Computed values

| Formula | Space group | System | Theory | Remark | Result | experimental value |
|---|---|---|---|---|---|---|
| AuIrHf$_{4}$ | P4/mmm | ε_[001] = +2%, uniaxial | HSE06 | without LO-TO splitting | highest phonon wavenumber at q = 0 (without LO–TO splitting) 183 cm^-1 | - |
| SnPtRuSc | I$\bar{4}$m2 | - | LDA | - | average DOS within approximately ±0.2 eV of the Fermi level 0.259 states/eV per atom; mean Fermi velocity ⟨v$_{F}$⟩ 7.475 10⁵ m/s | - |
| TiWC$_{2}$ | P31m | - | r²SCAN+SOC | - | formation energy per atom -0.05 eV atom⁻¹ | - |
| Ta$_{2}$Nb$_{2}$CN$_{2}$ | Imm2 | - | SevenNet-0 (machine-learned potential) | - | V/N 12.3 Å³ per atom | - |
| SnCu$_{2}$Te$_{3}$ | Imm2 | (001) biaxial strain, ε = +0.8% | PBEsol | - | V/N 28.1 Å³ per atom | - |
| germanium monosulfide | R$\bar{3}$m | - | LDA | - | computed minimum direct band gap 0.441 eV | GeS (Pnma): smallest direct gap 1.6 eV (single crystal, room-temperature absorption) |
| CdHgMgS$_{3}$ | Imm2 | fixed MgHgZnS$_{3}$ cell | PBEsol+D3 | - | computed minimum direct band gap 1.093 eV | - |
| magnesium metavanadate | C2/m | - | HSE06 | - | computed energy band gap 4.26 eV | - |
| ZnPtIrMg | F$\bar{4}$3m | - | PBEsol | - | bulk modulus K 182 GPa | - |
| PtLaI | P$\bar{3}$m1 | - | r²SCAN+D3(BJ) | - | harmonic average of the effective mass of holes over crystal directions 0.679 m_0 | - |
| Si4GeSn3 | P2 | +1.2% uniaxial strain along [001] | PET-MAD-S 1.6 (machine-learned potential) | - | V/N 25.7 Å³ per atom | - |
| CdGaSbS | R3m | - | PBEsol | - | elastic constant C$_{44}$ 20.49 GPa; Poisson's ratio ν$_{H}$ in the Hill approximation 0.303; longitudinal wave speed c$_{L}$ in a polycrystal 4.115 km s⁻¹; speed of sound (shear waves, polycrystal) 2.188 km s⁻¹; Θ$_{D}$ (elastic) 243.6 K | - |
| Al$_{3}$Ni$_{4}$Nb$_{2}$Ge$_{3}$ | I4/mmm | - | MS-B86bl | - | V/N 13.5 Å³ per atom | - |
| NiTe | R3m | - | PBEsol | - | minimum optical phonon frequency ω$_{min}$ at the Γ point (imaginary modes negative) 101.5 cm^-1 | - |
| GaCuSr | P4/nmm | - | PBEsol | - | formation energy per atom -0.28 eV atom⁻¹ | - |
| ordered Al$_{0.5}$In$_{0.375}$Ga$_{0.125}$ | P4/mmm | - | optB86b-vdW | - | average DOS within approximately ±0.2 eV of the Fermi level 0.436 states/eV per atom | - |